Simulation summary

K$_{2}$Na$_{2}$H$_{4}$SeS$_{3}$ [Cm, #8], shear strain of +6.75% between the [100] and [010] directions by DFT-r2SCAN → electron band mass 0.37 m_0
rhodochrosite (manganous carbonate) [R-3c, #167], shear strain of +3% between the [0001] and [11-20] directions by DFT-PBE (remark: not the ground state) → average nearest-neighbour interatomic distance 1.472 angstrom, min. Mn–1NN distance 2.180 angstrom, longest Mn–neighbour distance in the first coordination sphere 2.241 angstrom
4H-SiC [P63mc], +2% uniaxial strain along [0001] by GFN1-xTB (tight binding) → hole effective mass m$_{h}$* harmonically averaged over directions 1.006 m_0, elastic strain energy 5.844 meV/atom, uniaxial normal stress (compression negative) 8.270 GPa; vs measured: unstrained SiC (4H, P63mc): hole mass = 1 m_e (density-of-states)
CaCdCo$_{5}$Zn$_{5}$ [P3m1, #156] by WC → calculated E$_{gap}$ 0.0 eV
MnCo$_{4}$Ni$_{3}$ [P-4m2, #115] by DFT-PBEsol → DOS near E$_{F}$ (about ±0.2 eV) 1.187 states/eV per atom, degree of spin polarisation around E$_{F}$ -28.50 %, maximum local spin moment 2.682 Bohr magnetons
WMoTe$_{4}$ [Pmmn, #59], -0.75% [001] uniaxial strain by rVV10 (remark: without LO-TO splitting) → highest Γ-point phonon frequency 266 cm⁻¹
Au2AlSn [P-6m2], -0.75% uniaxial strain along [0001] by PET-OMat-S (machine-learned potential) → cell volume per atom 21 Å³/atom
Tb$_{5}$Gd$_{3}$Ni$_{2}$Ag$_{2}$ [F-43m, #216] by PBE+U → formation enthalpy -0.3 eV/atom
TaMoS2Se2 [P-6m2], -1.5% biaxial strain in the (0001) plane by PBE+D3(BJ) (remark: doubtful: the average over energy may be far from the value at the Fermi level itself, and can even change the other way) → DOS near E$_{F}$ (about ±0.2 eV) 0.492 states/eV per atom
Pd2GeSi2 [I4/mmm] by DFT-r2SCAN → DOS near E$_{F}$ (about ±0.2 eV) 0.310 states/eV per atom
CdSn$_{5}$O$_{6}$ [Cm, #8] by MACE-MPA-0+D3(BJ) (machine-learned potential) → G$_{Hill}$ 16.56 GPa, modulus of elasticity (Hill average) 44.71 GPa, Hill-averaged Poisson ratio 0.350, speed of sound (longitudinal, polycrystalline) 3.411 km/s, transverse wave speed c$_{T}$ in a polycrystalline solid 1.639 km/s, Debye temperature from elastic wave velocities 209.3 K
CdMnS2 [Cm], -0.8% uniaxial strain along [010] by DFT (LDA) → maximum local spin moment 4.465 Bohr magnetons
SbAgF$_{4}$ [R-3m, #166] by SevenNet-0 (machine-learned potential) → formation enthalpy -1.8 eV/atom
Ga2AlSb3 [I-4m2] by PW91 (remark: doubtful: the gap is so narrow that the bands may be crossed or inverted) → calculated E$_{gap}$ 0.1 eV
WZrSe$_{4}$ [P-6m2, #187] by GFN1-xTB (tight binding) → DOS near E$_{F}$ (about ±0.2 eV) 0.204 states/eV per atom, G$_{Hill}$ 19.82 GPa, modulus of elasticity (Hill average) 52.53 GPa, second-order elastic constant C$_{11}$ 128.4 GPa, second-order elastic constant C$_{12}$ 44.55 GPa, second-order elastic constant C$_{13}$ 15.57 GPa
NiGe [P63/mmc] by PET-OMat-S (machine-learned potential) → cell volume per atom 14 Å³/atom; vs measured: NiGe (Pnma): volume = 13.40 Å³/atom (diffraction)
GeSb2Se2Te2 [R3m] by DFT-PBEsol → cell volume per atom 26 Å³/atom
WSeTe, free-standing 2D crystal, uniaxially strained in-plane by +2%, normal to a shortest lattice vector, remaining dimensions unchanged by DFT-HSE06 → ionization potential 5.2 eV
ZrCo2NiGe4 [Pm], on the lattice of ZrPt2NiGe4 by DFT-PBEsol → average nearest-neighbour interatomic distance 2.453 angstrom, ⟨d⟩ from the Co site to its 10 NNs 2.732 angstrom
La$_{7}$Ni$_{3}$ [P6$_{3}$mc, #186] by DFT-PBEsol → DOS near E$_{F}$ (about ±0.4 eV) 1.090 states/eV per atom
In$_{2}$AlPSb$_{2}$ [Cm, #8], (001) biaxial strain, ε = +0.8% by PET-OMAD-S (machine-learned potential) → cell volume per atom 29 Å³/atom
ZnTe [F-43m] by SCAN (remark: without LO-TO splitting) → highest Γ-point phonon frequency 183 cm⁻¹; vs measured: highest zone-centre phonon = 177 cm⁻¹ (zinc blende, single crystal, 300 K, off-resonance Raman)
vacancy-ordered double perovskite cesium hexabromostannate(IV) [Fm-3m, #225] by DFT-PBE → cell volume per atom 38 Å³/atom
TiSiO$_{4}$ (titanium orthosilicate) [P2, #3] by AM05 → electron band mass 1.74 m_0